Calculated properties

When Ni$_{3}$Pt$_{6}$InSn$_{2}$Sb$_{6}$ (Cmcm, #63) is calculated with DFT-r2SCAN, the incompressibility is 60 GPa.
We ran a learned potential, on a structure that the potential relaxed and DFT didn't on Li$_{3}$In$_{11}$N$_{12}$ (Cm, #8) and found that its V$_{MLIP}$ (MLIP-relaxed geometry, not DFT-relaxed) is 14.17 Å³/atom, its energy of formation ΔE$_{f}$ from a machine-learned interatomic potential at the geometry optimized with that potential rather than DFT is -0.095 eV per atom and its MLP-predicted formation energy with respect to competing phases for a structure relaxed by the MLP only, without DFT is 31 meV atom⁻¹.
When potassium trifluorostannate(II) (P2$_{1}$3, #198) is calculated with DFT-r2SCAN, the atomic volume is 21.4 Å³/atom. Experiment gives KSnF3 (P-1) a volume of 19.00 Å³/atom (293 K, diffraction).
When LaAc$_{2}$GaN$_{3}$ (R-3m, #166) is calculated with DFT-r2SCAN, the atomic volume is 22.2 Å³/atom.